[DFT-r2SCAN] Hf2GeN [P63/mmc, No. 194] (remark: metallic, and in good metals electrons carry most of the heat): electronic part of the thermal conductivity at 300 K derived from the electrical resistivity via the W–F law = 38 W m⁻¹ K⁻¹, ratio of bulk to shear moduli (K/G) = 2.03, compressional wave velocity = 4.97 km s⁻¹, shear wave velocity = 2.71 km s⁻¹, average sound velocity = 3.02 km s⁻¹, Debye temp. = 363 K, glass limit of κ_lat = 0.94 W m⁻¹ K⁻¹
[r²SCAN+rVV10] PdTeSe [P3m1, No. 156] (remark: metallic, and in good metals electrons carry most of the heat): electronic thermal conductivity at 300 K from the Wiedemann–Franz law (r2SCAN) = 28 W m⁻¹ K⁻¹, ratio of bulk to shear moduli (K/G) = 2.73, compressional wave velocity = 3.57 km s⁻¹, shear wave velocity = 1.77 km s⁻¹, average sound velocity = 1.99 km s⁻¹, Debye temp. = 211 K, glass limit of κ_lat = 0.50 W m⁻¹ K⁻¹ [measured: PdTeSe (alloy, CdI2-type 1T, Se/Te disordered, P-3m1): Debye temperature 213 K (calorimetric, specific heat)]